crystal  symmetry  theory  spin moment of Ni [μB]  experiment
rutile NiF2  P42/mnm  MS2  1.69  ordered moment = 2 μB (tetragonal, for Ni, 23 K)
olivine LiNiO4P  -  r²SCAN0  1.77  ordered moment = 2.2 μB (for Ni, give or take 0.2, at 5 K, by neutron diffraction, on a single crystal)